DFT results

DFT (PBE) run on B4U (Pmmm) finished: heat of formation = -0.33 eV atom⁻¹ [experiment: B4U (P4/mbm): formation enthalpy = -58.7 kcal/mol (298 K)]
DFT (r2SCAN) run on CuF4Pb (I4/mcm) finished: degree of spin polarisation of a current flowing in the best direction = 0.0 %, maximal altermagnetic spin-splitting energy = 0.00 eV, mean altermagnetic spin-splitting energy ⟨ΔE⟩ = 0.000 eV, energy gain of the most stable altermagnetic configuration over the lowest non-altermagnetic one = -1.7 meV per magnetic atom
r2SCAN+U run on F4Fe5O4 (R3m) finished: heat of formation = -2.01 eV atom⁻¹
DFT (PBE) run on B6ScTi2 (P6/mmm) finished: modulus of rigidity (G) = 241 GPa, elastic modulus (E) = 536 GPa
r2SCAN+rVV10 run on AgF2Tl (C2/c) finished: mass per unit volume = 8.91 g/cm³, decomposition energy (negative if stable) = 47 meV per atom, crystal binding energy relative to isolated atoms = 3.35 eV atom⁻¹
DFT (r2SCAN) run on BaGa2O7Sb2 (R32) finished: mass per unit volume = 4.84 g/cm³, decomposition energy (negative if stable) = 6 meV per atom, crystal binding energy relative to isolated atoms = 4.75 eV atom⁻¹
r2SCAN+U run on MnO3V-I finished: magnetization M = 0.00 Bohr magnetons per atom
DFT (r2SCAN) run on MnNiS4Sn (P2/m) finished: calculated smallest direct gap = 1.20 eV
r2SCAN+U run on Bi4CoNiO8 (P-4) finished: heat of formation = -1.31 eV atom⁻¹
DFT (r2SCAN) run on N5Ta3Zr7 (P4mm) finished: heat of formation = -1.27 eV atom⁻¹
DFT (PBEsol) run on LuO3Pm (Cm) finished: mass per unit volume = 8.77 g/cm³
DFT (r2SCAN) run on scheelite-type CsO4Tc (I4_1/a) finished: magnetization M = 0.00 Bohr magnetons per atom
r2SCAN+rVV10 run on ordered GaSe0.5S0.5 (P6_3mc) finished: mean atomic volume = 23.1 Å³ per atom
DFT (r2SCAN) run on LuAgTe2 (P-3m1) finished: high-frequency dielectric constant ε_∞ (r2SCAN) = 11.19
r2SCAN+rVV10 run on Sr2BiO3I (P21/m) finished: mass per unit volume = 5.70 g/cm³, decomposition energy (negative if stable) = 96 meV per atom, crystal binding energy relative to isolated atoms = 4.60 eV atom⁻¹
r2SCAN+rVV10 run on aragonite-type AmBO3 finished: mean atomic volume = 11.5 Å³ per atom
DFT (r2SCAN) run on BC2KN4 (I-42d) finished: calculated energy band gap = 4.88 eV
DFT (PBE) run on MnP2O6 (I4122) finished: mean atomic volume = 30.2 Å³ per atom [experiment: MnP2O6 (C2/c): volume = 12.59 Å³/atom (diffraction)]
DFT (r2SCAN) run on Ag4As2Li (R-3m) finished: calculated energy band gap = 0.00 eV
a study of an altermagnet's splitting in HSE06 (with r2SCAN's k-mesh correction) run on MgMnS2 (C2/c) (remark: from a coarse k-mesh) finished: average altermagnetic spin splitting (HSE06) = 0.074 eV
r2SCAN+rVV10 run on Cl2O2Te3Th3 (P2_1/m) finished: mean atomic volume = 24.2 Å³ per atom
r2SCAN+D4 run on F2O2S (P4_12_12) finished: magnetization M = 0.00 Bohr magnetons per atom
DFT (r2SCAN) run on double perovskite GdO6RuSr2 finished: magnetization M = 0.00 Bohr magnetons per atom
DFT (r2SCAN) run on YOsP (Pnma) finished: magnetization M = 0.00 Bohr magnetons per atom
hybrid DFT (HSE06) run on Se3TaTl (P6_3mc) finished: magnetization M = 0.00 Bohr magnetons per atom
DFT (PBE) run on Ca2SnP2Cl2 (R-3m) finished: heat of formation = -1.30 eV atom⁻¹
a test of r2SCAN+U+rVV10's magnetic order (no splitting calculated) run on K2VBr4F2 (I4/mmm) finished: average altermagnetic spin splitting (HSE06) = 0.000 eV
r2SCAN+rVV10 run on Mn3O6Os (R3) finished: magnetization M = 1.10 Bohr magnetons per atom
r2SCAN+rVV10 run on BaF5ISn2 (Pmma) finished: magnetization M = 0.00 Bohr magnetons per atom
DFT (PBE) run on Cs4PdSn4 (P4_2/n) finished: mass per unit volume = 4.44 g/cm³, decomposition energy (negative if stable) = 17 meV per atom, crystal binding energy relative to isolated atoms = 2.47 eV atom⁻¹
DFT (PBE) run on C14 Mn2Sc (P6_3/mmc) finished: mean atomic volume = 14.0 Å³ per atom
r2SCAN+rVV10 run on HMn3O5Sc (C2/m) finished: magnetization M = 0.00 Bohr magnetons per atom